* double perovskite Sr2CaWO6 (P21/c): HSE06 computed least direct gap 4.70 eV [observed: band gap 3.51 eV (double perovskite, powder, optical gap quoted from earlier work)]
* KNaGdTaO5 (P4/nmm): HSE06 computed least direct gap 4.86 eV
* Ca2Mg(BO3)2 (C2/m): HSE06 computed least direct gap 6.30 eV
* GaPO4 (I-4): HSE06 computed least direct gap 7.07 eV, computed band gap with spin-orbit coupling 6.79 eV [observed: GaPO4 (P3121): band gap 7.1 eV]